Calculated properties

r²SCAN run on (2 1 1)-oriented LuCu2O4 surface (space group I41/a), Cu termination above O, from the bulk band edges finished: electron affinity = 4.29 eV
r2SCAN+U run on Sr6Ni5O15 (space group R32), (11-20) surface, ending in 2 Sr over SrO2, from the bulk band edges finished: electron affinity = 2.25 eV
r²SCAN run on (-1 1 2)-oriented Y3NbO7 surface (space group P-1), O termination above O and O, from the bulk band edges finished: electron affinity = 3.24 eV
r2SCAN+rVV10 run on (0 0 1)-oriented ordered MgSnAs0.5P1.5 surface (space group C2), half a layer of As termination above Mg, from the bulk band edges finished: electron affinity = 3.33 eV
HSE06 run on (H3O)2ZrF6 (space group C2/c), (11-2) surface, ending in F over H, from the bulk band edges finished: electron affinity = 2.14 eV
r2SCAN+rVV10 run on (10-14)-oriented thallium bismuth telluride surface (space group R-3m), Te termination above TlBi, from the bulk band edges finished: electron affinity = 4.13 eV
r²SCAN run on (1 0 0)-oriented WSb2O6 surface (space group P-1), O termination above Sb, from the bulk band edges finished: electron affinity = 4.83 eV
r²SCAN run on In2AlN3 (space group Cmc21), (100) surface, ending in In over N, from the bulk band edges finished: electron affinity = 4.10 eV
HSE06 run on (0 1 1)-oriented nickel phosphorus trisulfide surface (space group C2/m), S termination above S, NiP and S, from the bulk band edges finished: electron affinity = 3.85 eV
HSE06 run on (1 0 3)-oriented zirconium monosulfide surface (space group I41md), Zr termination above ZrS, from the bulk band edges finished: electron affinity = 3.47 eV
r²SCAN run on (1 1 2)-oriented aluminium vanadate surface (space group I-4), half a layer of O termination above AlV, from the bulk band edges finished: electron affinity = 5.09 eV
r2SCAN+rVV10 run on (0001)-oriented WMo2Se6 surface (space group P-6m2), Se termination above Mo, Se and Se, from the bulk band edges finished: electron affinity = 4.10 eV
HSE06 run on (01-15)-oriented CaVO2 surface (space group R-3m), half a layer of O termination above half a layer of V, half a layer of O and Ca, from the bulk band edges finished: electron affinity = 0.79 eV
HSE06 run on (1 1 1)-oriented niobium iron antimonide half-Heusler surface, Nb termination above Fe, from the bulk band edges finished: electron affinity = 2.61 eV
r2SCAN+rVV10 run on (21-30)-oriented wurtzite indium arsenide surface (space group P63mc), InAs termination above InAs, from the bulk band edges finished: electron affinity = 4.84 eV [expt.: InAs (F-43m): electron affinity = 4.9 eV]
r2SCAN+rVV10 run on (1 0 0)-oriented B1 sodium bromide surface, NaBr termination above NaBr, from the bulk band edges finished: electron affinity = 1.59 eV [expt.: NaBr (Fm-3m): electron affinity = 0.4 eV (experimental parameter quoted from the review by Poole et al.)]
HSE06 run on (1 1 0)-oriented LaBiAl2O6 surface (space group Imm2), Bi0.5O1.5 (out of BiO2) termination above Al, from the bulk band edges finished: electron affinity = 2.66 eV
r²SCAN run on Cu2O (space group Pn-3m), (110) surface, ending in half a plane of Cu over CuO, from the bulk band edges finished: electron affinity = 3.82 eV [expt.: Cu2O (cuprite, Pn-3m): electron affinity = 3.1 eV (300 K, approximate)]
r2SCAN+rVV10 run on (0 1 1)-oriented Sb2S6O21 surface (space group P-1), 2 O termination above O, from the bulk band edges finished: electron affinity = 3.82 eV
HSE06 run on Li3TaO4 (space group P2/c), (100) surface, ending in half a plane of Li over 2 O, from the bulk band edges finished: electron affinity = 0.53 eV
HSE06 run on (0 0 1)-oriented Ba2NiF6 surface (space group I4/mmm), half a layer of Ba termination above F, from the bulk band edges finished: electron affinity = 0.29 eV
HSE06 run on (1 1 -1)-oriented Ba3S4I2 surface (space group C2/c), I termination above Ba, from the bulk band edges finished: electron affinity = 2.18 eV
HSE06 run on (0 0 1)-oriented monobasic lead sulfate surface (space group C2/m), O termination above S, from the bulk band edges finished: electron affinity = 3.62 eV
r2SCAN+U run on (1 0 1)-oriented MnCrGeO6 surface (space group P42nm), O termination above Ge, O, O and Mn, from the bulk band edges finished: electron affinity = 6.95 eV
HSE06 run on (1 1 2)-oriented cupric oxide surface (space group P42/mmc), CuO termination above CuO, from the bulk band edges finished: electron affinity = 3.11 eV
HSE06 run on Sr3ZnCoO6 (space group C2/c), (001) surface, ending in O over SrZn, from the bulk band edges finished: electron affinity = 2.36 eV
HSE06 run on (0001)-oriented scandia surface (space group R-3c), Sc termination above 3 O, from the bulk band edges finished: electron affinity = -0.48 eV
HSE06 run on (1 0 1)-oriented BaY2PtO5 surface (space group P4/mbm), Y termination above O, from the bulk band edges finished: electron affinity = 0.87 eV
r2SCAN+rVV10 run on (0 1 0)-oriented Sn2WO5 surface (space group P21/c), O termination above Sn, from the bulk band edges finished: electron affinity = 3.99 eV
HSE06 run on (1 0 1)-oriented BaPt2S3 surface (space group P41212), half a layer of Pt termination above Ba, from the bulk band edges finished: electron affinity = 2.25 eV
r²SCAN run on (0 1 1)-oriented wurtz-kesterite Li2CoSnS4 surface, Li0.5S (out of LiS) termination above CoS, from the bulk band edges finished: electron affinity = 4.35 eV
r²SCAN run on (0 0 1)-oriented β-iron tetraphosphide surface, P termination above P and Fe, from the bulk band edges finished: electron affinity = 4.76 eV